1. WCr2LiO6 [R3]: DFT-r2SCAN heat of formation -2.3 eV/atom
2. Ac4Sn3 [I-43d]: r2SCAN+rVV10 heat of formation -0.9 eV/atom
3. β-BiKSe2: DFT-r2SCAN heat of formation -0.9 eV/atom
4. CuTh2Si3 [P-6m2]: DFT-PBEsol heat of formation -0.7 eV/atom
5. In2CdNa [R-3m]: r2SCAN+rVV10 heat of formation -0.1 eV/atom
6. Ru4La3I [P-6m2]: r2SCAN+rVV10 heat of formation -0.4 eV/atom
7. La3Ba2P3H4 [I4/mmm]: DFT-r2SCAN heat of formation -1.2 eV/atom
8. Rb2ZrF6 (rubidium hexafluorozirconate) [P-3m1]: r2SCAN+rVV10 heat of formation -3.7 eV/atom
9. Ag2HgI4 (silver tetraiodomercurate) [P-42m]: r2SCAN+rVV10 heat of formation -0.3 eV/atom
10. CdAs2 (cadmium diarsenide) [Pna2_1]: HSE06+D3 heat of formation 0.0 eV/atom; vs measured: CdAs2 (I4122): formation enthalpy = -23.4 kJ/mol, or -0.0808 eV per atom (by electromotive force measurements)
11. VReSi4 [F222]: DFT-r2SCAN heat of formation -0.4 eV/atom
12. RbAgThF6 [P-6]: DFT-r2SCAN heat of formation -3.4 eV/atom
13. NaCa2Pd2 [Immm]: DFT-r2SCAN heat of formation -0.5 eV/atom
14. Ni2Ba [P6/mmm]: DFT-r2SCAN heat of formation 0.1 eV/atom
15. InAu2Zr2 [P4/mbm]: DFT-r2SCAN heat of formation -0.6 eV/atom
16. PdHg4 [Im-3m]: DFT-r2SCAN heat of formation -0.1 eV/atom